Simulation summary

At the MACE-MPA-0+D3(BJ) (machine-learned potential) level, MoSSe (space group P$\bar{3}$m1, No. 164) shows an energy of formation of -0.83 eV per atom. At the PBEsol level, the (100) surface plane of Ca$_{2}$Au$_{2}$Pb (space group P4/mbm, No. 127) (film 7.9 angstroms in thickness) shows a calculated band gap of 0.00 eV. At the PBE+rVV10L level, the $\mathrm{V_{In}}^{0}$ defect in InCu$_{3}$O$_{2}$ (space group R$\bar{3}$m, No. 166) (24-atom supercell) shows a density of states within about 0.4 eV of the Fermi level of 0.167 states/eV per atom. At the PBEsol level, the $\mathrm{S_{P}}$ defect in wurtzite AlP (site fraction 1/18) shows a substitution energy of 0.32 eV. According to PBEsol, Fe2CoNi (space group P4/mmm) (remark: doubtful: the cell is unstable against strain in DFT) has an elastic constant C11 of 213.6 GPa, an elastic constant C12 of 229.2 GPa, an elastic constant C13 of 191.4 GPa, an elastic constant C33 of 238.3 GPa and an elastic constant C44 of 120.3 GPa. According to r2SCAN+D3(BJ)-ATM, Ta substituting for Hf in FeB-type HfSi (space group Pnma) (1 in 16) has a density of states within about 0.4 eV of the Fermi level of 0.261 states/eV per atom. According to GFN1-xTB (tight binding), Bi substituting for W in NbWSe4 (space group P-6m2) (1 in 4) (remark: doubtful: it relaxed to a cell whose proportions differ from the given one's by over 8%) has a density of states within about 0.4 eV of the Fermi level of 0.694 states/eV per atom. At the r²SCAN level, Pd6TeSe5 (space group R32) (remark: doubtful: it includes the strain energy of another functional's geometry) shows an energy of mixing from PdSe and PdTe in the P63/mmc structure of 7.795 meV/atom. At the PBE+D4 level, SrCaSbI (space group P4/mmm, No. 123) shows an energy of formation of -1.36 eV per atom. At the PBEsol level, Sr$_{2}$HfZrO$_{6}$ (space group I4/m, No. 87) shows a calculated smallest direct gap of 3.898 eV. Experiment gives GaTe0.5Se0.5 (alloy, monoclinic, C2/m) a band gap of 1.8 eV (nanostructure, photoluminescence). At the HSE06@PBE level, Ga2TeSe (space group R3m) shows a calculated smallest direct gap of 0.725 eV. According to HSE06, the (11$\bar{2}$0) surface plane of CdBe$_{4}$S$_{3}$Se$_{2}$ (space group R3m, No. 160) (film 3.6 angstroms in thickness) has an electron affinity of 2.75 eV. According to PBEsol, the $\mathrm{Cl_{O}}$ defect (next to 2 Si) in TiGeSi$_{2}$N$_{4}$O$_{2}$ (space group P1, No. 1) (16.7% Cl-doped) has a calculated widest gap near the Fermi level of 2.899 eV and a calculated gap between filled and empty levels of 0.000 eV. At the PET-OMat-S (machine-learned potential) level, Ta$_{4}$C$_{3}$P (space group Pm$\bar{3}$m, No. 221) shows a volume of 12.6 Å³ per atom. At the PBE+D3(BJ) level, the $\mathrm{Ga_{As}}^{0}$ defect (next to 3 Ga and 1 In) in In$_{2}$GaPAs$_{2}$ (space group P3m1, No. 156) (24-atom supercell) shows a calculated gap between filled and empty levels of 0.000 eV. Experiment gives La2O3 (P-3m1) an electron affinity of 1.9 eV. At the r2SCAN+rVV10 level, the (0001) surface plane of A-type La$_{2}$O$_{3}$ (film 12.1 angstroms in thickness) shows an electron affinity of 1.31 eV. According to PBEsol, Ga$_{4}$Al$_{3}$As$_{6}$Sb (space group I$\bar{4}$m2, No. 119) has an energy of formation of -0.30 eV per atom. According to PBE0@PBE, a sheet of In$_{2}$SeS (space group R3m, No. 160) (4-layer) has a calculated smallest direct gap of 1.919 eV. According to PBE, Co$_{9}$Pd$_{5}$ (space group P3m1, No. 156) has a density of states within about 0.4 eV of the Fermi level of 0.967 states/eV per atom, a spin polarisation near the Fermi level of -63.74 % and a largest spin moment on one atom of 1.890 μB. According to r2SCAN+D3(BJ), the (110) surface plane of rock-salt MgS (space group Fm$\bar{3}$m, No. 225) (film 11.0 angstroms in thickness) (remark: doubtful: it includes the strain energy of another functional's geometry) has a surface energy of 1.24 J/m². According to BLYP, the (001) surface of B20 RuGe (space group P213) (7.2 Å film) (remark: doubtful: it includes the strain energy of another functional's geometry) has a surface energy of 0.87 J/m². According to PBE, the (11$\bar{2}$0) surface plane of CoCu (space group P$\bar{6}$m2, No. 187) (film 6.1 angstroms in thickness) has a work function of 3.92 eV. At the r²SCAN level, the $\mathrm{As_{Ge}}$ defect (next to 3 Hf and 1 Sn) in SnHfGe$_{2}$ (space group R3m, No. 160) (12.5% As-doped) shows a density of states within about 0.4 eV of the Fermi level of 0.240 states/eV per atom. At the LDA level, the $\mathrm{Mg_{Cd}}^{0}$ defect in Mg$_{3}$CdS$_{4}$ (space group R3m, No. 160) (32-atom simulation cell, -1.5% equibiaxial strain parallel to (111)) shows a calculated widest gap near the Fermi level of 2.617 eV and a calculated gap between filled and empty levels of 2.617 eV.